Calculated properties

Crystal; Symmetry; System; Functional; Result; experiment
Pd2NiSn; P4/mmm; -; DFT (PBEsol); atomic volume 14.7 Å³/atom; -
InGa3Se4; -; neutral missing In atom (V(In)) in a sheet, simulation box of 32 atoms; r2SCAN meta-GGA; "cell spin magnetic moment 1 Bohr magnetons; largest local spin magnetic moment μ_spin 0.200 Bohr magnetons"; -
Pb6Cd2TeSSe6; I4mm, tetragonal; -; HSE06 hybrid DFT; "crystallographic density D_x 7.721 g/cm^3; average nearest-neighbour interatomic distance 2.901 Å; unit-cell edge length a 6.130 Å; cell length c 24.06 Å; avg. distance from S to its 6 NNs 3.002 Å; avg. distance from Te to its 6 NNs 3.095 Å"; -
NpCuPO; P4/nmm, tetragonal; neutral missing O atom (V(O)), simulation box of 32 atoms; vdW-DF2; "density of states within about 0.4 eV of the Fermi energy 0.822 states/eV per atom; spin polarization P close to the Fermi level 90.42 %; cell spin magnetic moment 26.27 Bohr magnetons; largest local spin magnetic moment μ_spin 3.362 Bohr magnetons"; -
(101)-oriented WNi3Zn2 surface; P4/mmm, tetragonal; film thickness 12.9 Å; HSE06 hybrid DFT; density of states within about 0.2 eV of the Fermi energy 0.390 states/eV per atom; -
Mn; P63/mmc; -; r2SCAN meta-GGA; atomic volume 10.4 Å³/atom; Mn (I-43m): volume = 12.20 Å³/atom (diffraction)
(10-10)-oriented C14 Laves phase YbCd2 surface; -; film thickness 5.1 Å; r2SCAN meta-GGA; surface energy per unit area 0.82 J m-2; -
Ni2B; Fm-3m, cubic; -; HSE06 hybrid DFT; computed electronic band gap 0.00 eV; Ni2B (I4/mcm): band gap = 0 eV (metallic, no gap)